Simulation summary

At the r2SCAN+rVV10 level, CaRbCl3 (R-3c, No. 167) shows an E_form of -2.64 eV/atom.
According to a thermal average over PBEsol's bands (fitted to HSE06's, with spin-orbit coupling), In2MgS4 (Fd-3m, No. 227) has a valence-band conductivity effective mass based on HSE06 bands of 2.026 m₀.
According to r²SCAN, NiZr3O (Cmcm, No. 63) has a magnetic moment of 0.00 μ_B/atom.
According to AMSET without the carriers' screening of phonons (r2SCAN's bands fitted to HSE06's, with spin-orbit coupling), ZnCu2SiTe2S2 (C2, No. 5) has an AMSET hole drift mobility at T = 600 K of 27 cm2/V·s, an AMSET power factor S²σ at optimal hole doping at 600 K of 26.0 μW/(cm K²), an AMSET thermopower at 600 K for 10¹⁹ cm⁻³ hole doping of 421 μV/K, a p-type zT_max at 600 K for an assumed κ_lat of 0.69, a μh (AMSET, 600 K, second-best axis) of 30 cm2/V·s and a polar optical phonon scattering rate of holes in the pure crystal at 600 K of 76.3 per ps.
At the r2SCAN+rVV10 level, MgIn2SnAs4 (I-42m) shows a lattice thermal conductivity along the most conductive direction at 300 K (BTE, r2SCAN) of 12.66 W/m·K.
At the r²SCAN level, YS2 (Immm) shows a cell volume per atom of 22.7 Å^3/atom.
At the r²SCAN level, V5TiC6 (C2/m, No. 12) shows a superconducting gap variation over the Fermi surface (r2SCAN) of 55 %, a r2SCAN superconducting coherence length in the clean limit of 19 nm, a r2SCAN London penetration depth λL in the clean limit of 56 nm, an electron–phonon coupling constant times mean square phonon energy in r2SCAN of 1429 meV² and an α²F-weighted log-average phonon energy from r2SCAN of 30.2 meV.
According to r²SCAN, SnZrGe (Cmcm, No. 63) has a mass density of 7.59 g/cc, an energy relative to competing phases of 99 meV atom⁻¹, a cohesive energy (E_coh) of 4.76 eV/atom and a total DOS at the Fermi energy of 0.25 per eV per atom.
At the GGA-PBEsol level, Pb2Mg3Li (Pn-3m, No. 224) shows a room-temperature resistivity of 35.4 micro-ohm cm.
At the r²SCAN level, Ga5CoTi (P4/mmm, No. 123) shows a modulus of rigidity (G) of 60 GPa and a modulus of elasticity of 155 GPa.
At the r²SCAN level, CrAl3O6 (R3, No. 146) shows an E_form of -3.07 eV/atom.
At the r²SCAN level, MoGeAs (C2/m, No. 12) shows a bulk modulus of 151 GPa.
As measured, RhSbS (P213) has a density of 7.79 g/cm³ (pyrite type, 298 K, ordered, X-ray density). At the r2SCAN+rVV10 level, RhSbS (P2_13, No. 198) shows a mass density of 7.71 g/cc, an energy relative to competing phases of -135 meV atom⁻¹ and a cohesive energy (E_coh) of 4.59 eV/atom.
According to r²SCAN, the ordered Mg0.5Hg0.5Se (010) surface (Pmn2_1, No. 31) has an E_surf of 0.21 J m-2.
At the r²SCAN level, HfBa4O6 (R-3c, No. 167) shows a bulk modulus of 84 GPa.
According to r²SCAN, the CaLiP (210) surface (Pnma, No. 62) has an E_vac − E_VBM of 4.25 eV.
At the r2SCAN+rVV10 level, Ga2SbAs (I-42d) shows a magnetic moment of 0.00 μ_B/atom.
At the r²SCAN level, Rh7Er4Ge6 (Im-3m, No. 229) (remark: 4f moments left out) shows a magnetic moment of 0.00 μ_B/atom.
According to HSE, KPO2F2 (Pnma, No. 62) has a calculated minimum direct band gap of 7.42 eV.
At the r2SCAN+U level, VFeCa30O32 (P4/mmm, No. 123) (remark: without scattering by spins) shows a κL along a at 300 K (BTE, r2SCAN+U) of 12.51 W/m·K, a b-axis κL at 300 K from the phonon BTE with r2SCAN+U of 12.51 W/m·K, a lattice thermal conductivity along the c axis at 300 K (BTE, r2SCAN+U) of 13.00 W/m·K, a largest eigenvalue of κ_lat (r2SCAN+U, phonon BTE, T = 300 K) of 13.00 W/m·K and an average lattice thermal conductivity of the isotopically pure crystal at 300 K (BTE, r2SCAN+U) of 12.78 W/m·K.
At the r²SCAN level, the SrGeTeO6 (10-12) surface (P312, No. 149) (remark: may be polar) shows an E_surf of 1.07 J m-2.
According to r²SCAN, Li3Ag6In (P21/m) has an E_form of -0.14 eV/atom.
According to HSE, Zr3La2CaSr2O12 (P1, No. 1) has a calculated band-gap energy of 5.10 eV.
Measurements on MgO (Fm-3m) find an exciton binding of 0.08 eV (by optical reflectance). According to the Bethe-Salpeter equation (on r2SCAN's bands), MgO (Fm-3m, No. 225) has a BSE binding energy of the lowest singlet exciton of 0.516 eV, an E(S1) − E(T1) of 87.8 meV, an oscillator strength of the first bright exciton along its strongest polarization direction of 7.1 per nm³, a total oscillator strength f_tot of the first bright exciton of 7.13 per nm³, an E(first non-dark singlet) − E(S1) of 0.000 meV and a splitting between the lowest singlet and the lowest bright exciton of 0.000 meV.